First-principles data

[HSE06] Cd2Mg3S2Te3 (R3m), -1% biaxial strain in the (0001) plane: cell parameter a = 4.337 Å, cell length c = 54.59 Å, density = 4.172 g/cc, ⟨dNN⟩ = 2.646 Å, shortest center-to-vertex distance in the Te coordination polyhedron = 2.731 Å, distance from Te to its farthest first-shell neighbor = 2.792 Å
[PBEsol] HgP2 (Pna21), -1.5% uniaxial strain along [001]: static dielectric constant = 16
[LAK] tetragonal LaAgZnGa₂ (I4̄m2): near-Fermi-level density of states (DOS, window half-width ≈ 0.2 eV) = 0.350 states/eV per atom
[r²SCAN+D3(BJ)] trigonal InGa₅P₃Sb₃ (P3m1), -3% biaxial strain in the (11-20) plane: mean atomic volume = 24 Å3/atom
[HSE06] orthorhombic MnPd₂ (Immm) (remark: not the ground state): net magnetization = 1.6 μB per atom
[r²SCAN+rVV10+SOC] trigonal Sn₂TiTe₆ (P3̄m1): formation energy = -0.4 eV per atom
[HSE06] Mg2PN3 (Cmc21), +1% biaxial strain in the (100) plane: calculated band gap = 5.0 eV [experimental value: unstrained Mg2PN3 (Cmc21): band gap 5.0 eV (powder, diffuse reflectance)]
[r²SCAN+rVV10] TiTe3 (P21/m), at 4 GPa: near-Fermi-level density of states (DOS, window half-width ≈ 0.2 eV) = 0.332 states/eV per atom